Formula, Symmetry, System, Method, Volume [Å³ per atom], experiment
AgCu₂Sn, No. 38, ε_biax = +1.5% in the (100) plane, PET-MAD-S 1.6 (machine-learned potential), 16.0, -
TbAs, Fm-3m, -0.5% uniaxial strain along [110], DFT-PBEsol, 23.8, unstrained TbAs (Fm-3m): volume = 24.73 Å³/atom (diffraction)
InGaPAs, No. 8, -, DFT-PBE, 25.0, -
MgSc₂S₄ thiospinel, -, initial space group I-42d, DFT-PBEsol, 21.1, volume = 21.43 Å³/atom (diffraction)
KLaHf₂S₆, No. 123, -, DFT-PBE, 24.5, -
Ta₃VN₄O₄, No. 8, +3% uniaxial strain parallel to [010], SevenNet-l3i5+D3(BJ) (machine-learned potential), 13.4, -
Ru₃Cu₂, No. 164, -, MACE-MPA-0 (machine-learned potential), 14.4, -
C11b TaNi₂, -, ε_biax = +1.5% in the (100) plane, MACE-MPA-0 (machine-learned potential), 13.5, unstrained TaNi2 (I4/mmm): volume = 13.11 Å³/atom (diffraction)
kyanite (Al2SiO5), P-1, +1% uniaxial strain along [001], rigid-ion Morse (force field), 9.1, unstrained Al2SiO5 (P-1): volume = 9.17 Å³/atom (diffraction)
AgPb₃, No. 139, ε_biax = -1.5% in the (100) plane, EAM (force field), 26.6, -
body-centered cubic Li, -, -, RPBE, 20.7, "volume = 21.63 Å³/atom (293 K, diffraction)"
Ag, -, -, PET-OMat-S (machine-learned potential), 17.9, "volume = 17.05 Å³/atom (293 K, diffraction)"
Cs3KAg2As2, Pm, -, DFT-PBE, 36.9, -
B₂Al₃As₄Sb, No. 8, -, PET-OMat-S+D3(BJ) (machine-learned potential), 20.0, -
Ga₂AlN₃, No. 9, -, DFT-PBEsol, 11.1, -
Ta₂O₅, No. 65, under 2.5 GPa pressure, PET-MAD-S 1.6 (machine-learned potential), 13.6, Ta2O5 (Pmmm) at ambient pressure: volume = 12.73 Å³/atom (diffraction)